compound  space group  case  method  remark  result  lab value
trigonal HgTe  P3₂21  (0001) biaxial strain, ε = +0.5%  GW (G₀W₀@PBE)  -  computed band-gap energy 1.19 eV  unstrained HgTe (F-43m): band gap 0 eV (a semimetal, at an unstated temperature)
tetragonal Cu₂Cd₂N  P4/mmm  -  DFT-PBEsol  -  volume 15.1 Å³ per atom  -
cubic BaSrRu₂O₆  Fm3̄m  -  DFT-PBEsol  -  volume 12.3 Å³ per atom  -
trigonal Zr₂CN  P3m1  -  PW91  doubtful: it includes the strain energy of another functional's geometry  energy relative to the P3̄m1 ordering -16.63 meV/atom  -
Heusler FeCo2In  Fm-3m  -  DFT-r2SCAN  doubtful  density of states within about 0.2 eV of the Fermi energy 0.537 states/eV per atom; spin polarization around the Fermi energy -37.76 %  -
trigonal ZrVN₂  P3̄m1  -  SevenNet-l3i5 (machine-learned potential)  -  volume 10.8 Å³ per atom  -
trigonal HgCdSTe  P3m1  -  DFT (LDA)  -  volume 29.0 Å³ per atom  -
cubic BaSrTi₂O₆  Fm3̄m  -  DFT-r2SCAN  -  ΔH_f -3.47 eV per atom  -
TiVW2N2  C2221  -3% biaxial strain in the (001) plane  DFT-r2SCAN  -  length of lattice vector a 5.786 Å; cell length b 7.540 Å; c lattice constant 6.096 Å; mass per unit volume 12.35 g/cm^3; mean distance to the closest neighbouring atom 2.036 Å; d_min(W–first shell) 2.053 Å  -
LiLaPbP2  Pmmm  -2.25% biaxial strain in the (001) plane  vdW-DF-cx  -  density of states within about 0.2 eV of the Fermi energy 0.287 states/eV per atom; mean in-plane stress σ_∥ (positive = tensile) -3.698 GPa  -
WMo3S8  P-6m2  -  GLLB-SC  -  direction-averaged hole mass m_h (harmonic mean) 0.729 mₑ  -
triclinic La₃GeI₅  P1̄  -  HSE06@PBE  -  computed band-gap energy 0.86 eV  -
3C-SiC  F4̄3m  uniaxially strained by -2.4% along [001]  GW (G₀W₀@PBE)  -  computed E_g^dir 5.588 eV  unstrained SiC (3C, F-43m): smallest direct gap 6.0 eV (298 K)
TlGaPAs  P3m1  +1% uniaxial strain along [0001]  DFT-PBEsol  -  strain-induced change in total energy 0.831 meV/atom; σ (uniaxial, tension positive) 1.140 GPa  -
rhombohedral Pd₄Ni₃  R3̄m  -  MEAM (force field)  -  G_H 61.16 GPa; Hill Young's modulus E_H 165.6 GPa; C11 296.1 GPa; C12 151.9 GPa; C13 128.4 GPa; C33 291.5 GPa  -
CdO  -  freestanding sheet  TPSS  -  work function φ 4.50 eV  -
tetragonal YScAl₂O₆  I4̄2m  -  RPBE  -  volume 10.2 Å³ per atom  -
layered perovskite Rb₂MgF₄  -  -  DFT-PBEsol  -  mass per unit volume 4.005 g/cm^3; mean distance to the closest neighbouring atom 2.243 Å; length of lattice vector a 4.048 Å; c lattice constant 13.72 Å; mean Rb-site bond distance (CN = 9) 2.863 Å  a = 4.055, c = 13.79 Å (K2NiF4 type)
orthorhombic In₂Al₂N₃P  Pmm2  -  DFT (LDA)  -  ΔH_f -0.64 eV per atom  -
trigonal ordered GaSb₀.₅As₀.₅  P3m1  ordering with P3m1 symmetry, 25% of pairs unlike  PET-OMat-S+D3(BJ) (machine-learned potential)  -  volume 25.9 Å³ per atom  -
tetragonal CaMgH₄  P4/mmm  -  DFT-PBEsol  -  density of states within about 0.2 eV of the Fermi energy 0.056 states/eV per atom; C11 94.28 GPa; C12 38.97 GPa; C13 20.04 GPa; C33 127.7 GPa; C44 -10.22 GPa  -
wurtzite BeTe  P63mc  -  DFT-PBEsol  -  static dielectric constant ε_0 8.4  -
trigonal GeNbCSn  P3m1  -  DFT-PBEsol  -  mass per unit volume 6.809 g/cm^3; mean distance to the closest neighbouring atom 2.261 Å; length of lattice vector a 3.338 Å; c lattice constant 14.97 Å; average distance from the Nb site to its first coordination shell 2.509 Å  -
GeSi3  P-4m2  +2% biaxial strain in the (100) plane  GFN1-xTB (tight binding)  without LO-TO splitting  top zone-centre optical mode 421 cm⁻¹  Si0.75Ge0.25 (diamond-type random alloy, Fd-3m): highest zone-centre phonon 502 cm⁻¹ (film, 300 K, Raman scattering)